First-principles data

## rhombohedral SnSi4C2Ge3 in R3m, No. 160
rev-vdW-DF2 results
volume: 17.3 Å³ per atom

## monoclinic ordered Sn0.3125Ge0.6875 in Pm, No. 6, (001) plane strained biaxially by +0.8%
PET-OMat-S (machine-learned potential) results
volume: 28.2 Å³ per atom

## tetragonal AlSiGeNbO8 in I-4m2, No. 119
r2SCAN results
volume: 10.1 Å³ per atom

## RuSn2 in P42/mnm
RPBE results
volume: 24.9 Å³ per atom
measured: RuSn2 (I4/mcm): volume 19.37 Å³/atom (diffraction)

## monoclinic ordered Ga0.25Al0.75 in C2/m, No. 12, (001) plane strained biaxially by -1.5%
PET-OMAD-S (machine-learned potential) results
volume: 16.2 Å³ per atom

## CoNi2Si6 in P-3m1, -4.5% biaxial strain in the (0001) plane
PBEsol results
volume: 12.0 Å³ per atom

## rhombohedral silver tantalate in R-3c, No. 167
SevenNet-l3i5 (machine-learned potential) results
volume: 12.5 Å³ per atom
measured: AgTaO3 (R3c): volume 12.10 Å³/atom (diffraction)

## NbMoS3Se in P3m1
PBE+D3(BJ) results
volume: 18.6 Å³ per atom

## C in R-3m, started as R-3m (form 2)
rev-vdW-DF2 results
volume: 8.9 Å³ per atom
measured: C (Fd-3m): volume 5.67 Å³/atom (diffraction)

## tetragonal Be3ZnS2Se2 in I4/mmm, No. 139
PET-MAD-S 1.6 (machine-learned potential) results
volume: 14.9 Å³ per atom

## rhombohedral Ti8C5 in R-3m, No. 166, (0001) plane strained biaxially by -0.75%
MACE-MPA-0 (machine-learned potential) results
volume: 12.3 Å³ per atom

## Al2PBr in R-3m, at 1 GPa
PET-OMat-S (machine-learned potential) results
volume: 20.5 Å³ per atom

## orthorhombic Cu2AuAg in Pmm2, No. 25
PBE results
volume: 15.2 Å³ per atom

## trigonal ordered Cd0.5Mg0.5Te in P3m1, No. 156
PBEsol results
volume: 33.8 Å³ per atom

## trigonal SnPt2Se6 in P-3m1, No. 164
PBE+D3(BJ) results
volume: 21.6 Å³ per atom

## HfPtSSe3 in P3m1
r2SCAN+D3(BJ) results
volume: 22.8 Å³ per atom

## KLaTi2O6 in P4/mmm, started as Amm2
PBEsol results
volume: 11.8 Å³ per atom

## Heusler Ni2MnIn
PBE results
volume: 13.8 Å³ per atom
measured: volume 14.01 Å³/atom (diffraction)

## rhombohedral Zr2Si3C4Ge in R3m, No. 160
rev-vdW-DF2 results
volume: 13.8 Å³ per atom

## bcc hafnium
r2SCAN results
volume: 22.1 Å³ per atom
measured: Hf (P63/mmc): volume 22.38 Å³/atom (diffraction)

## orthorhombic Ta2Nb3C2N3 in Amm2, No. 38
MACE-MPA-0 (machine-learned potential) results
volume: 11.2 Å³ per atom

## orthorhombic Ti4CoAl7 in Imm2, No. 44, (001) plane strained biaxially by -4.5%
SevenNet-l3i5 (machine-learned potential) results
volume: 14.8 Å³ per atom

## orthorhombic Ba3Al2Si2 in Immm, No. 71
PBEsol results
volume: 30.2 Å³ per atom
measured: volume 29.86 Å³/atom (diffraction)

## rhombohedral PbSi3CGe3 in R3m, No. 160, 1.5 GPa
PBEsol results
volume: 19.7 Å³ per atom

## rhombohedral Sc2InAlO6 in R3, No. 146, 4 GPa
MACE-MPA-0 (machine-learned potential) results
volume: 11.1 Å³ per atom

## cubic tin in Pm-3m, No. 221
SevenNet-l3i5 (machine-learned potential) results
volume: 29.5 Å³ per atom
measured: Sn (I41/amd): volume 27.05 Å³/atom (diffraction)

## orthorhombic VRu2IrO8 in Imm2, No. 44, 10 GPa
PBEsol results
volume: 9.9 Å³ per atom

## Ni6GeSi5 in Pmm2, -2.4% biaxial strain in the (001) plane
PET-OMat-S (machine-learned potential) results
volume: 11.5 Å³ per atom

## PdCuNiSn in Pmm2
PBEsol results
volume: 14.0 Å³ per atom

## B1 cadmium oxide
PBE results
volume: 13.7 Å³ per atom
measured: volume 12.95 Å³/atom (diffraction)

## trigonal CSi3O8 in P3m1, No. 156
MACE-MPA-0 (machine-learned potential) results
volume: 15.3 Å³ per atom

## monoclinic Pd2Ni2SiGe3 in Pm, No. 6, (001) plane strained biaxially by -2%
PBEsol results
volume: 13.9 Å³ per atom